With SevenNet-l3i5 (machine-learned potential), we obtain for tetragonal Tl$_2$Pb$_2$CuO$_6$ (I4/mmm) a lowest zone-center optical phonon frequency (negative if imaginary) of -93.58 cm⁻¹.

Calculations on NiWO4 (P2/c) (+3% uniaxial strain along [100]) with r2SCAN (remark: not the ground state; without LO-TO splitting) yield a highest Γ-point phonon frequency of 865 cm⁻¹. Experimentally, unstrained NiWO4 (wolframite, monoclinic, P2/c) has a highest zone-centre phonon of 891 cm⁻¹ (powder, Raman).

With CHGNet 0.3.0 (machine-learned potential), we obtain for chalcopyrite silver selenogallate ((001) biaxial strain, ε = -1.2%) a cell volume per atom of 25.8 A^3/atom. Measurements on unstrained AgGaSe2 (I-42d) find a volume of 24.26 Å³/atom (diffraction).

With PBEsol, we obtain for monoclinic PtNiGeSi (Pm) a DOS within ~0.2 eV of E$_F$ of 0.253 states/eV per atom.

Calculations on an ultrathin sheet of PdTa$_2$Te$_5$ with r2SCAN yield a WF of 4.76 eV.

Calculations on cubic NaLaHfTiO$_6$ (F$\bar{4}$3m) with PBEsol yield a heat of formation of -3.19 eV per atom.

With PBEsol, we obtain for monoclinic Ag$_2$CuIn$_3$Sn$_2$ (Pm) a cell volume per atom of 21.5 A^3/atom.

With PBE0, we obtain for trigonal CdZn$_5$S$_6$ (P3m1) a calculated E$_g$ of 3.38 eV.

Calculations on an ultrathin sheet of TlGaSSe with LDA (remark: doubtful) yield an EA of 4.74 eV.

With r2SCAN+rVV10, we obtain for dyscrasite (Ag$_3$Sb) (Pmm2) (uniaxial strain ∥ [001]: +2%) a cell volume per atom of 19.5 A^3/atom. Measurements on unstrained Ag3Sb (Pmm2) find a volume of 18.69 Å³/atom (diffraction).

Calculations on InGaO3 (Cm) with PET-OMAD-S+D3(BJ) (machine-learned potential) yield a cell volume per atom of 11.8 A^3/atom. In the lab, InGaO3 (P63/mmc) shows a volume of 11.42 Å³/atom (diffraction).

With PBEsol, we obtain for MnP-type nickel monosilicide (under 8 GPa) a longest Ni–neighbour distance in the first coordination sphere of 2.622 angstrom and a volume change of -3.958 %.